{"compound": "inverse perovskite Sr3SnO", "system": "uniaxially strained by -0.8% along [001]", "method": "MACE-MPA-0+D3(BJ) (machine-learned potential)", "lowest ω_opt(Γ) (< 0 if imaginary) [1/cm]": 78.09}
{"compound": "Ba2AuAs", "space_group": "R3m", "method": "GGA-PBEsol", "lowest ω_opt(Γ) (< 0 if imaginary) [1/cm]": 51.84}
{"compound": "NbAg2Au", "space_group": "I4/mmm", "method": "HSE06 hybrid DFT", "lowest ω_opt(Γ) (< 0 if imaginary) [1/cm]": 107.5}
{"compound": "GdScO2", "space_group": "R-3m", "system": "at a pressure of 12 GPa", "method": "GGA-PBEsol", "lowest ω_opt(Γ) (< 0 if imaginary) [1/cm]": 124.1}
{"compound": "GaAl3SbAs3", "space_group": "R3m", "system": "uniaxially strained by -3.6% along [1-100]", "method": "r2SCAN meta-GGA", "lowest ω_opt(Γ) (< 0 if imaginary) [1/cm]": 45.81}
{"compound": "gallium sesquiselenide (Ga2Se3)", "space_group": "I41md", "system": "(001) plane strained biaxially by +1.2%", "expt.": "unstrained Ga2Se3 (F-43m): refractive index = 2.7 (Wemple-DiDomenico fit to the index from reflectance below the gap); unstrained Ga2Se3 (phase not stated): electronic permittivity = 8.9", "method": "r2SCAN meta-GGA", "lowest ω_opt(Γ) (< 0 if imaginary) [1/cm]": 47.79, "⟨ε_∞⟩": 5.416, "zero-frequency electronic refractive index (directional average)": 2.327, "double refraction (n_e − n_o)": -0.082}
{"compound": "NaLaTi2O6", "space_group": "C2/m", "method": "SevenNet-0 (machine-learned potential)", "lowest ω_opt(Γ) (< 0 if imaginary) [1/cm]": 16.77}
{"compound": "Be2Cd2STe3", "space_group": "Pmm2", "method": "BLYP+D4", "lowest ω_opt(Γ) (< 0 if imaginary) [1/cm]": 20.71}